trigonal NiAs<sub>2</sub>O<sub>6</sub> (space group P-31m) by DFT (PBE) -> bulk modulus B<sub>0</sub> 149 GPa
tetragonal SrRh<sub>2</sub>As<sub>2</sub> (space group I4/mmm) by DFT (r2SCAN) -> bulk modulus B<sub>0</sub> 85 GPa
YBO3 (space group Cm), no spin by DFT (r2SCAN) -> bulk modulus B<sub>0</sub> 162 GPa; vs measured: YBO3 (monoclinic pseudo-vaterite, C2/c): bulk modulus 164 GPa (high-pressure powder XRD)
NaCo(CO3)2 (space group R3) by DFT (r2SCAN) -> bulk modulus B<sub>0</sub> 72 GPa
cubic TlAuTe (space group P2<sub>1</sub>3) by r²SCAN+rVV10 -> bulk modulus B<sub>0</sub> 40 GPa
tetragonal Gd<sub>2</sub>Ni (space group I4/mcm) by DFT (r2SCAN) -> bulk modulus B<sub>0</sub> 58 GPa
tetragonal Pd<sub>4</sub>Zn<sub>3</sub>Al (space group P4/mmm) by DFT (r2SCAN) -> bulk modulus B<sub>0</sub> 162 GPa
spodumene (LiAlSi<sub>2</sub>O<sub>6</sub>) by DFT (r2SCAN) -> bulk modulus B<sub>0</sub> 147 GPa; vs measured: bulk modulus 145 GPa (resonant ultrasound spectroscopy)
Re2CoB2 (space group Immm) by DFT (r2SCAN) -> bulk modulus B<sub>0</sub> 379 GPa
ThPa8Co6 (space group R-3) by DFT (r2SCAN) -> bulk modulus B<sub>0</sub> 127 GPa
hexagonal GdRhBiH<sub>2</sub> (space group P6<sub>3</sub>/mmc) by DFT (r2SCAN) -> bulk modulus B<sub>0</sub> 100 GPa
Al2Se3 (space group Cc) by DFT (r2SCAN) -> bulk modulus B<sub>0</sub> 33 GPa
Na2Se3 (space group Cmc21) by r²SCAN+rVV10 -> bulk modulus B<sub>0</sub> 26 GPa
tetragonal KAg<sub>2</sub>SiTe<sub>4</sub> (space group I-42m) by DFT (r2SCAN) -> bulk modulus B<sub>0</sub> 30 GPa
triclinic NbVF<sub>6</sub> (space group P-1) by r²SCAN+U -> bulk modulus B<sub>0</sub> 15 GPa
tetragonal RhPdAg<sub>2</sub>Cd<sub>4</sub> (space group P4mm) by r²SCAN+rVV10 -> bulk modulus B<sub>0</sub> 113 GPa
Nb3W3Re2C2 (space group P4mm), no spin by DFT (r2SCAN) -> bulk modulus B<sub>0</sub> 300 GPa
FeB-type ZrGe by DFT (PBE) -> bulk modulus B<sub>0</sub> 124 GPa
anti-Ruddlesden-Popper Ca<sub>4</sub>Sb<sub>2</sub>O by DFT (r2SCAN) -> bulk modulus B<sub>0</sub> 54 GPa
ZrTiW (space group Imma) by DFT (PBE) -> bulk modulus B<sub>0</sub> 150 GPa
orthorhombic TiPdGe (space group Pnma) by DFT (r2SCAN) -> bulk modulus B<sub>0</sub> 165 GPa
hexagonal SrPt<sub>2</sub>Cu<sub>3</sub> (space group P6/mmm) by DFT (r2SCAN) -> bulk modulus B<sub>0</sub> 123 GPa
LuScIrZn (space group P4/nmm) by DFT (r2SCAN) -> bulk modulus B<sub>0</sub> 121 GPa
cubic RbNbO<sub>3</sub> by DFT (r2SCAN) -> bulk modulus B<sub>0</sub> 191 GPa